Calculated properties

| compound | space group | case | theory | remark | result | experiment |
|---|---|---|---|---|---|---|
| In3P2As | Cm | -2% biaxial strain in the (001) plane | GFN1-xTB (tight binding) | - | V/N 26.5 Å³ per atom | - |
| rhombohedral ordered ZnTe₀.₂₅Se₀.₇₅ | R3m | - | MACE-MPA-0+D3(BJ) (machine-learned potential) | - | c44 19.42 GPa | - |
| rhombohedral AlB₃N₄ | R3m | at 3 GPa | GFN1-xTB (tight binding) | - | V/N 7.1 Å³ per atom | - |
| bulk Janus 3R-MoSSe | - | -2% biaxial strain in the (0001) plane | GFN1-xTB (tight binding) | doubtful: it relaxed to a cell whose proportions differ from the given one's by over 8% | strain-induced change in total energy 8.163 meV per atom; direction-averaged in-plane stress σip (positive for tension) -3.641 GPa | - |
| Pb2SeTe | R-3m | - | PET-OMat-S (machine-learned potential) | - | G_VRH 18.99 GPa; polycrystalline Young's modulus (Hill) 49.89 GPa; c11 69.30 GPa; c12 26.23 GPa; c13 38.28 GPa; c33 57.47 GPa | - |
| MgGeZn4O6 | P3m1 | - | PBE | - | V/N 13.0 Å³ per atom | - |
| cubic Er₄FeGa₁₂ | Im-3m | - | PBE | - | lattice parameter a 8.553 Å | a = 8.472 Å (298 K, diffraction) |
| trigonal ScGe₂InTe₅ | P3m1 | - | r2SCAN | - | calculated band-gap energy 0.00 eV | - |
| CdHgZn2S4 | Cm | -3% biaxial strain in the (100) plane | AM05 | - | V/N 21.7 Å³ per atom | - |
| rhombohedral Sc₃GaO₆ | R-3 | - | SevenNet-0 (machine-learned potential) | - | V/N 11.5 Å³ per atom | - |
| HfZrTi2Te8 | P2/m | - | r2SCAN+D3(BJ) | doubtful | density of states within about 0.4 eV of the Fermi energy 0.311 states/eV per atom | - |
| orthorhombic Mn₃Ni₃Sn₂ | Amm2 | +1.2% biaxial strain in the (001) plane | SevenNet-l3i5 (machine-learned potential) | - | strain-induced change in total energy 2.084 meV per atom; direction-averaged in-plane stress σip (positive for tension) 2.022 GPa | - |
| monoclinic RbCr₂Mn₂O₈ | C2/m | - | PBE+U | - | maximum spin magnetic moment on a single atom 3.290 Bohr magnetons | - |
| triclinic MnReS₄ | P-1 | -1.5% uniaxial strain along [001] | PBE+D3(BJ) | doubtful | electron effective mass 4.15 m_0 | - |
| trigonal In₂NAs | P3m1 | - | PET-OMAD-S (machine-learned potential) | - | V/N 21.4 Å³ per atom | - |
| orthorhombic Hf₂TiMoSi₄ | Pmmm | at 4 GPa | LDA | - | calculated band-gap energy 0.00 eV | - |
| orthorhombic Y₂GaIn₂As | Amm2 | at 1 GPa | PBE | - | lattice parameter a 5.997 Å; lattice parameter b 4.444 Å; c lattice constant 10.40 Å; density 6.615 g/cm^3; average nearest-neighbour interatomic distance 2.955 Å; smallest first-neighbour distance of arsenic 2.959 Å | - |
| corundum-type indium oxide | R-3c | +0.5% biaxial strain in the (10-10) plane | PBE | - | strain-induced change in total energy 0.361 meV per atom; direction-averaged in-plane stress σip (positive for tension) 1.091 GPa | - |
| orthorhombic ordered Ba₀.₅Sr₀.₅RuO₃ | Imm2 | at 10 GPa | PBEsol | - | V/N 11.7 Å³ per atom | - |
| trigonal HfZrCN | P3m1 | - | PBE | - | formation energy -1.23 eV per atom | - |
| trigonal ZnSnPbCl₆ | P312 | - | PBEsol | doubtful | directional harmonic mean hole mass ⟨1/mh*⟩⁻¹ 0.628 m_0 | - |
| BaSnO2 | P4mm | - | PBE | - | calculated band-gap energy 0.95 eV | - |
| rhombohedral ordered Ga₀.₆Al₀.₄As₀.₈P₀.₂ | R3m | - | PBE | - | electron effective mass 0.06 m_0 | - |
| SrPbTi2O6 | I4mm | +0.75% uniaxial strain along [100] | PET-MAD-S 1.6+D3(BJ) (machine-learned potential) | - | V/N 12.1 Å³ per atom | - |